First-principles data

I1 S3 Se1 (space group P-1, No. 2) by a learned potential, on a structure that the potential relaxed and DFT didn't -> V<sub>MLIP</sub> (MLIP-relaxed geometry, not DFT-relaxed) 30.85 Å³ per atom, MLFF formation energy E<sub>form</sub> of the MLFF-optimised structure without DFT re-optimisation 0.038 eV per atom, machine-learned force field energy above the hull of competing phases (MLFF-optimised geometry, not optimised by DFT) 38 meV per atom
dilithium selenide (space group P4/nmm, No. 129) by a learned potential, on a structure that the potential relaxed and DFT didn't -> V<sub>MLIP</sub> (MLIP-relaxed geometry, not DFT-relaxed) 17.13 Å³ per atom, MLFF formation energy E<sub>form</sub> of the MLFF-optimised structure without DFT re-optimisation -1.416 eV per atom, machine-learned force field energy above the hull of competing phases (MLFF-optimised geometry, not optimised by DFT) 48 meV per atom [expt.: Li2Se (CaF2 structure (C1), Fm-3m): formation enthalpy = -417 kJ/mol (298 K); Li2Se (Fm-3m): volume = 18.05 Å³/atom (diffraction)]
Al2 Be10 C5 N2 (space group R3m, No. 160) by a learned potential, on a structure that the potential relaxed and DFT didn't -> V<sub>MLIP</sub> (MLIP-relaxed geometry, not DFT-relaxed) 7.49 Å³ per atom, MLFF formation energy E<sub>form</sub> of the MLFF-optimised structure without DFT re-optimisation -0.576 eV per atom, machine-learned force field energy above the hull of competing phases (MLFF-optimised geometry, not optimised by DFT) 43 meV per atom
C2 Li2 O6 Zn1 (space group P-1, No. 2) by a learned potential, on a structure that the potential relaxed and DFT didn't -> V<sub>MLIP</sub> (MLIP-relaxed geometry, not DFT-relaxed) 9.99 Å³ per atom, MLFF formation energy E<sub>form</sub> of the MLFF-optimised structure without DFT re-optimisation -1.899 eV per atom, machine-learned force field energy above the hull of competing phases (MLFF-optimised geometry, not optimised by DFT) 41 meV per atom
Ce1 La2 O5 (space group P2<sub>1</sub>/m, No. 11) by a learned potential, on a structure that the potential relaxed and DFT didn't -> V<sub>MLIP</sub> (MLIP-relaxed geometry, not DFT-relaxed) 15.51 Å³ per atom, MLFF formation energy E<sub>form</sub> of the MLFF-optimised structure without DFT re-optimisation -3.724 eV per atom, machine-learned force field energy above the hull of competing phases (MLFF-optimised geometry, not optimised by DFT) 52 meV per atom
Li1 Lu1 O8 W2 (space group P-1, No. 2) by a learned potential, on a structure that the potential relaxed and DFT didn't -> V<sub>MLIP</sub> (MLIP-relaxed geometry, not DFT-relaxed) 12.76 Å³ per atom, MLFF formation energy E<sub>form</sub> of the MLFF-optimised structure without DFT re-optimisation -2.679 eV per atom, machine-learned force field energy above the hull of competing phases (MLFF-optimised geometry, not optimised by DFT) 46 meV per atom
CuSiS2 (space group C2/m) by a learned potential, on a structure that the potential relaxed and DFT didn't -> V<sub>MLIP</sub> (MLIP-relaxed geometry, not DFT-relaxed) 19.13 Å³ per atom, MLFF formation energy E<sub>form</sub> of the MLFF-optimised structure without DFT re-optimisation -0.499 eV per atom, machine-learned force field energy above the hull of competing phases (MLFF-optimised geometry, not optimised by DFT) 104 meV per atom
KNa2Be3P3 (space group C2/m) by a learned potential, on a structure that the potential relaxed and DFT didn't -> V<sub>MLIP</sub> (MLIP-relaxed geometry, not DFT-relaxed) 20.26 Å³ per atom, MLFF formation energy E<sub>form</sub> of the MLFF-optimised structure without DFT re-optimisation -0.502 eV per atom, machine-learned force field energy above the hull of competing phases (MLFF-optimised geometry, not optimised by DFT) 68 meV per atom
Bi1 Co2 Fe1 O6 (space group C2/m, No. 12) by a learned potential, on a structure that the potential relaxed and DFT didn't -> V<sub>MLIP</sub> (MLIP-relaxed geometry, not DFT-relaxed) 11.70 Å³ per atom, MLFF formation energy E<sub>form</sub> of the MLFF-optimised structure without DFT re-optimisation -1.301 eV per atom, machine-learned force field energy above the hull of competing phases (MLFF-optimised geometry, not optimised by DFT) 95 meV per atom
C4 La1 N4 Tl1 (space group P4/nbm, No. 125) by a learned potential, on a structure that the potential relaxed and DFT didn't -> V<sub>MLIP</sub> (MLIP-relaxed geometry, not DFT-relaxed) 17.85 Å³ per atom, MLFF formation energy E<sub>form</sub> of the MLFF-optimised structure without DFT re-optimisation 0.012 eV per atom, machine-learned force field energy above the hull of competing phases (MLFF-optimised geometry, not optimised by DFT) 462 meV per atom
B2 Ga1 Na3 O6 (space group P-1, No. 2) by a learned potential, on a structure that the potential relaxed and DFT didn't -> V<sub>MLIP</sub> (MLIP-relaxed geometry, not DFT-relaxed) 10.22 Å³ per atom, MLFF formation energy E<sub>form</sub> of the MLFF-optimised structure without DFT re-optimisation -2.375 eV per atom, machine-learned force field energy above the hull of competing phases (MLFF-optimised geometry, not optimised by DFT) 55 meV per atom
Ga2 In2 Mg1 Mn6 Sn2 (space group P6/mmm, No. 191) by a learned potential, on a structure that the potential relaxed and DFT didn't -> V<sub>MLIP</sub> (MLIP-relaxed geometry, not DFT-relaxed) 17.24 Å³ per atom, MLFF formation energy E<sub>form</sub> of the MLFF-optimised structure without DFT re-optimisation -0.090 eV per atom, machine-learned force field energy above the hull of competing phases (MLFF-optimised geometry, not optimised by DFT) 22 meV per atom